{"compound": "Y-123 (YBa2Cu3O7)", "system": "-0.5% isotropic strain within the (001) plane", "method": "DFT (r2SCAN)", "calculated band gap [eV]": 0.00}
{"compound": "Heusler Co2MnGa", "space_group": "Fm-3m", "system": "at 8 GPa", "observed": "Co2MnGa (L2_1 full Heusler, Fm-3m) at ambient pressure: band gap 0 eV (metallic, no gap)", "method": "DFT (PBEsol)", "calculated band gap [eV]": 0.00}
{"compound": "MnCoB2", "space_group": "Pmn21", "system": "+1% uniaxial strain along [100]", "method": "revPBE", "calculated band gap [eV]": 0.00}
{"compound": "GeSi2N4", "space_group": "I-42d", "method": "HSE06@PBE", "calculated band gap [eV]": 4.60}
{"compound": "MoW3Te8", "space_group": "Imm2", "system": "-2.25% uniaxial strain along [001], other dimensions held", "method": "DFT (r2SCAN)", "calculated band gap [eV]": 0.80}
{"compound": "Sn2HfTiO6", "space_group": "Amm2", "system": "on the lattice of Pb2HfTiO6", "method": "DFT (PBE)", "calculated band gap [eV]": 1.96}
{"compound": "BaSrTi2O6 (BST50)", "space_group": "R3m", "system": "under biaxial strain of -2.4% in the (0001) plane, other dimensions fixed", "observed": "Ba0.5Sr0.5TiO3 (alloy, Pm-3m): optical gap 3.2 eV (film, spin-coated at 8000 rpm on Si, annealed at 850 C, Tauc plot from reflectance)", "method": "DFT (PBE)", "calculated band gap [eV]": 2.10}
{"compound": "WTeMo2O12", "space_group": "Cm", "system": "-0.5% biaxial strain in the (001) plane", "method": "HSE06@PBE", "calculated band gap [eV]": 2.46}
{"compound": "Al4Bi2AsSb", "space_group": "P-42m", "method": "GW (G0W0@PBEsol)", "calculated band gap [eV]": 0.85}
{"compound": "Li6CuGa", "space_group": "P-6m2", "method": "DFT (PBEsol)", "calculated band gap [eV]": 0.00}
{"compound": "YSc2In2N5", "space_group": "C2/m", "method": "r²SCAN+rVV10", "calculated band gap [eV]": 1.82}
{"compound": "GaAl2N3", "space_group": "P3m1", "system": "+3% biaxial strain in the (0001) plane", "observed": "GaAl2N3 (alloy, P63mc): band gap 4.87 eV (film, optical transmittance and reflectance)", "method": "PBE0@PBE", "calculated band gap [eV]": 4.40}